Ba2SnTiO6 (Pmm2) by PBE -> unit cell dimension a 4.098 Å, length of lattice vector b 8.140 Å, cell parameter along the c axis 4.179 Å, volumetric mass density 6.399 g/cm^3, average nearest-neighbour interatomic distance 2.147 Å
KSbO2 (R-3m) by HSE06@PBE -> calculated band gap 1.01 eV
WCoPtNi (#47) by PET-OMat-S (machine-learned potential) -> formation energy per atom -0.04 eV per atom
cubic spinel germanium(IV) nitride, uniaxial strain ∥ [110]: +2% by PBE+D3 -> calculated minimum direct band gap 1.605 eV
HfCd3 (#139), at the lattice parameters of HfAl3 by r2SCAN -> average nearest-neighbour interatomic distance 2.810 Å, mean Cd-site bond distance (CN = 12) 2.879 Å
ordered CdSe0.25Te0.75 (#156), -2% (0001) biaxial strain by PBE0@PBE -> calculated band gap 1.63 eV
Ni2NBr (#156), P = 20 GPa by r²SCAN+rVV10 -> DOS within ~0.2 eV of E_F 0.892 states/eV per atom
trigonal tellurium, P = 4.5 GPa by PBE+D3(BJ) -> V/N 29.1 A^3/atom; vs lab value: Te (P3121) at ambient pressure: volume = 33.94 Å³/atom (diffraction)
CeOS (#216) by HSE06 -> calculated minimum direct band gap 2.484 eV
FePtPd3Ni3 (#115), strained +1.5% in shear between [001] and [100] by SevenNet-0 (machine-learned potential) -> strain energy 0.645 meV/atom, shear stress component 1.026 GPa
TbTe2 (#129) by PBEsol -> net magnetic moment μ 1.94 μB per atom
Ag9CuIn2Sn4 (#8), uniaxial strain ∥ [100]: +3% by PBEsol -> V/N 19.1 A^3/atom
Ca2ZnGe3H2 (#6) by PBE -> V/N 17.9 A^3/atom
Zr4PtZn (#12) by PET-OMat-S (machine-learned potential) -> K_0 111 GPa
Cu3Ga (#47) by PBE (remark: doubtful: it includes the strain energy of another functional's geometry) -> formation energy per atom -0.02 eV per atom
cadmium metal (#229) by vdW-DF-cx (remark: doubtful) -> average v_F 14.74 10⁵ m/s, E − E_hcp 66.12 meV/atom
LiHTa2O6 (#146), P = 1.5 GPa by MACE-MPA-0+D3(BJ) (machine-learned potential) -> V/N 9.7 A^3/atom
Ag3NbS2Te2 (#35) by PBEsol -> volumetric mass density 5.836 g/cm^3, average nearest-neighbour interatomic distance 2.452 Å, unit cell dimension a 8.286 Å, length of lattice vector b 8.526 Å, cell parameter along the c axis 5.927 Å, mean Ag-site bond distance (CN = 2) 2.489 Å
CoPt3SiGe3 (#6) by revTPSS -> DOS within ~0.2 eV of E_F 0.305 states/eV per atom
CdHgPCl (Pmm2), +1.2% biaxial strain in the (010) plane by r²SCAN+rVV10 -> average electron effective mass 0.20 m_e
PbSi4C3Ge2 (#160) by LDA (remark: doubtful: it includes the strain energy of another functional's geometry) -> formation energy per atom 0.13 eV per atom
Ge5Si3 (Cm) by PBE -> shortest Si–neighbor distance in the first coordination shell 2.398 Å, largest Si–ligand distance in the first coordination shell 2.459 Å
NaMoS3 (#221) by PBEsol (remark: doubtful: it includes the strain energy of another functional's geometry) -> formation energy per atom -0.56 eV per atom
MgSnSiO5 (Amm2), +0.8% uniaxial strain along [001] by rigid-ion Morse (force field) -> V/N 11.4 A^3/atom